Simulation summary

PET-OMAD-S (machine-learned potential) predicts that Mg3Sb2 in P-3m1 has a bulk modulus B0 of 45 GPa. In experiments on it, the bulk modulus is 38 GPa (trigonal CaAl2Si2-type, 300 K, equation of state fit to powder XRD).

DFT (PBEsol) predicts that GaBNP in #156 (biaxially strained by +3.6% in the (0001) plane) has a bulk modulus B0 of 127 GPa.

PET-OMAD-S (machine-learned potential) predicts that the yttrium lutetium vanadium oxide YLuV2O8 in #119 has a bulk modulus B0 of 124 GPa.

PET-OMat-S (machine-learned potential) predicts that AlBNAs in R3m has a bulk modulus B0 of 143 GPa.

PET-OMAD-S (machine-learned potential) gives B20 cobalt monosilicide (at 1.5 gigapascals) a bulk modulus B0 of 233 GPa. In experiments on CoSi (P213) at ambient pressure, the bulk modulus is 207 GPa.

PET-OMAD-S (machine-learned potential) gives ScAl2In intermetallic in #123 a bulk modulus B0 of 77 GPa.

PET-OMAD-S (machine-learned potential) predicts that wurtzite BeO in P63mc has a bulk modulus B0 of 209 GPa. Measurements on it find a bulk modulus of 240 GPa.

PET-OMAD-S (machine-learned potential) gives ordered Cd0.5Zn0.5S in #156 a bulk modulus B0 of 66 GPa.

DFT (PBEsol) gives B2NP in #115 a bulk modulus B0 of 232 GPa.

DFT (PBEsol) predicts that AlAs (aluminum arsenide) (-1% strain applied along the [111] axis) has a bulk modulus B0 of 74 GPa. In experiments on unstrained AlAs (zincblende, F-43m), the bulk modulus is 74.4 GPa.

DFT (PBEsol) predicts that ordered Al0.75In0.25P in #215 has a bulk modulus B0 of 82 GPa.

EAM (force field) predicts that NiCu2Al intermetallic in #216 has a bulk modulus B0 of 110 GPa.